With hybrid DFT (HSE06), we obtain for cubic perovskite CsHgF3 (Pm-3m) a high-frequency dielectric constant ε_∞ of 2.70, a refraction index of 1.64, a Δn of 0.000, a below-bandgap Fresnel reflectance of 0.059 and an electronic dipole polarizability of 8.34 Å³ per formula unit.

With r²SCAN and r²SCAN+rVV10, we obtain for SnIn2Se5 (P1) a high-frequency dielectric constant ε_∞ of 6.63, a phonon contribution to the static permittivity of 4.30, a refraction index of 2.58, a Δn of 0.419, a below-bandgap Fresnel reflectance of 0.194 and an electronic dipole polarizability of 39.8 Å³ per formula unit.

With hybrid DFT (HSE06), we obtain for AuRbTe (Pmma) a high-frequency dielectric constant ε_∞ of 5.80, a refraction index of 2.41, a Δn of 0.936, a below-bandgap Fresnel reflectance of 0.171 and an electronic dipole polarizability of 15.6 Å³ per formula unit.

Calculations on lanarkite (monobasic lead sulfate) with DFT (r2SCAN) yield a high-frequency dielectric constant ε_∞ of 3.81, a phonon contribution to the static permittivity of 20.9, a refraction index of 1.95, a Δn of 0.104, a below-bandgap Fresnel reflectance of 0.104 and an electronic dipole polarizability of 14.5 Å³ per formula unit. In experiments on it, the refractive index is 1.928 (visible-light mineral optics).

With hybrid DFT (HSE06), we obtain for SrTiP2O8 (C2/m) a high-frequency dielectric constant ε_∞ of 3.13, a refraction index of 1.77, a Δn of 0.076, a below-bandgap Fresnel reflectance of 0.077 and an electronic dipole polarizability of 15.4 Å³ per formula unit.

With hybrid DFT (HSE06), we obtain for In2Na2SiS6 (Cc) a high-frequency dielectric constant ε_∞ of 4.06, a refraction index of 2.01, a Δn of 0.169, a below-bandgap Fresnel reflectance of 0.113 and an electronic dipole polarizability of 33.5 Å³ per formula unit.

With DFT (r2SCAN), we obtain for ZnAgF5 (P-1) a high-frequency dielectric constant ε_∞ of 5.92, a phonon contribution to the static permittivity of 3.80, a refraction index of 2.43, a Δn of 0.898, a below-bandgap Fresnel reflectance of 0.174 and an electronic dipole polarizability of 14.1 Å³ per formula unit.

Calculations on α-titanium nitride bromide with hybrid DFT (HSE06) yield a high-frequency dielectric constant ε_∞ of 6.68, a refraction index of 2.58, a Δn of 0.795, a below-bandgap Fresnel reflectance of 0.195 and an electronic dipole polarizability of 8.54 Å³ per formula unit.

Calculations on NiKP3O9 (R3) with hybrid DFT (HSE06) yield a high-frequency dielectric constant ε_∞ of 2.30, a refraction index of 1.52, a Δn of 0.002, a below-bandgap Fresnel reflectance of 0.042 and an electronic dipole polarizability of 14.9 Å³ per formula unit.

With r²SCAN+U and HSE06, we obtain for Mn2Y3Sb3O14 (R-3m) (remark: has imaginary modes) a high-frequency dielectric constant ε_∞ of 3.85, a refraction index of 1.96, a Δn of 0.004, a below-bandgap Fresnel reflectance of 0.105, an electronic dipole polarizability of 31.7 Å³ per formula unit and a maximum polar-mode LO frequency ω_LO of 781 cm-1.

With r²SCAN and HSE06, we obtain for CuSO4·H2O (P-1) a high-frequency dielectric constant ε_∞ of 2.75, a phonon contribution to the static permittivity of 3.26, a refraction index of 1.66, a Δn of 0.089, a below-bandgap Fresnel reflectance of 0.061 and an electronic dipole polarizability of 7.80 Å³ per formula unit.

With DFT (r2SCAN), we obtain for CuLaBaO3 (Cmcm) (remark: has imaginary modes) a high-frequency dielectric constant ε_∞ of 4.26, a refraction index of 2.06, a Δn of 0.131, a below-bandgap Fresnel reflectance of 0.121, an electronic dipole polarizability of 14.2 Å³ per formula unit and a maximum polar-mode LO frequency ω_LO of 710 cm-1.

With DFT (r2SCAN), we obtain for VSr2O4Cl (Pbcm) a high-frequency dielectric constant ε_∞ of 3.14, a phonon contribution to the static permittivity of 5.38, a refraction index of 1.77, a Δn of 0.029, a below-bandgap Fresnel reflectance of 0.077 and an electronic dipole polarizability of 14.0 Å³ per formula unit.

With hybrid DFT (HSE06), we obtain for Ba3Sc2S6 (I4/mmm) a high-frequency dielectric constant ε_∞ of 5.01, a refraction index of 2.24, a Δn of 0.126, a below-bandgap Fresnel reflectance of 0.146 and an electronic dipole polarizability of 41.1 Å³ per formula unit.

Calculations on half-Heusler BiNiLu (F-43m) with hybrid DFT (HSE06) yield a high-frequency dielectric constant ε_∞ of 18.7, a refraction index of 4.32, a Δn of 0.000, a below-bandgap Fresnel reflectance of 0.390 and an electronic dipole polarizability of 13.1 Å³ per formula unit.

With hybrid DFT (HSE06), we obtain for cadmium selenate (CdSeO4) (Pmn21) a high-frequency dielectric constant ε_∞ of 3.13, a refraction index of 1.77, a Δn of 0.010, a below-bandgap Fresnel reflectance of 0.077 and an electronic dipole polarizability of 8.05 Å³ per formula unit.

Calculations on anhydrous sodium sulfate (Na2SO4) (Cmcm) with hybrid DFT (HSE06) yield a high-frequency dielectric constant ε_∞ of 2.18, a refraction index of 1.48, a Δn of 0.002, a below-bandgap Fresnel reflectance of 0.037 and an electronic dipole polarizability of 5.82 Å³ per formula unit. Measurements on Na2SO4 (thenardite, Fddd) find a refractive index of 1.476 (at 589 nm) and a size of the birefringence of 0.013.

With hybrid DFT (HSE06), we obtain for Y7GdO12 (I212121) a high-frequency dielectric constant ε_∞ of 3.53, a refraction index of 1.88, a Δn of 0.000, a below-bandgap Fresnel reflectance of 0.093 and an electronic dipole polarizability of 32.9 Å³ per formula unit.

Calculations on Ru3Ba2O8 (C2/m) with r²SCAN and HSE06 yield a high-frequency dielectric constant ε_∞ of 5.39, a phonon contribution to the static permittivity of 7.98, a refraction index of 2.32, a Δn of 0.580, a below-bandgap Fresnel reflectance of 0.158 and an electronic dipole polarizability of 27.6 Å³ per formula unit.

With hybrid DFT (HSE06), we obtain for MoSr3O6 (R-3) a high-frequency dielectric constant ε_∞ of 3.64, a refraction index of 1.91, a Δn of 0.045, a below-bandgap Fresnel reflectance of 0.097 and an electronic dipole polarizability of 17.8 Å³ per formula unit.

Calculations on Cd2SeS (P3m1) with r²SCAN and r²SCAN+rVV10 yield a high-frequency dielectric constant ε_∞ of 5.89, a phonon contribution to the static permittivity of 3.34, a refraction index of 2.43, a Δn of 0.012, a below-bandgap Fresnel reflectance of 0.173 and an electronic dipole polarizability of 15.8 Å³ per formula unit. Measurements on Cd2SeS (alloy, P63mc) find a refractive index of 2.35 (film, transmission).

With DFT (r2SCAN), we obtain for hexagonal lithium peroxide (P63/mmc) a high-frequency dielectric constant ε_∞ of 2.88, a phonon contribution to the static permittivity of 5.74, a refraction index of 1.70, a Δn of 0.303, a below-bandgap Fresnel reflectance of 0.067 and an electronic dipole polarizability of 2.93 Å³ per formula unit.

Calculations on Co5RhO8 (R-3m) with hybrid DFT (HSE06) yield a high-frequency dielectric constant ε_∞ of 5.95, a refraction index of 2.44, a Δn of 0.050, a below-bandgap Fresnel reflectance of 0.175 and an electronic dipole polarizability of 20.5 Å³ per formula unit.

Calculations on antifluorite sodium selenide with r²SCAN and r²SCAN+rVV10 yield a high-frequency dielectric constant ε_∞ of 3.52, a phonon contribution to the static permittivity of 2.81, a refraction index of 1.88, a Δn of 0.000, a below-bandgap Fresnel reflectance of 0.093 and an electronic dipole polarizability of 8.39 Å³ per formula unit.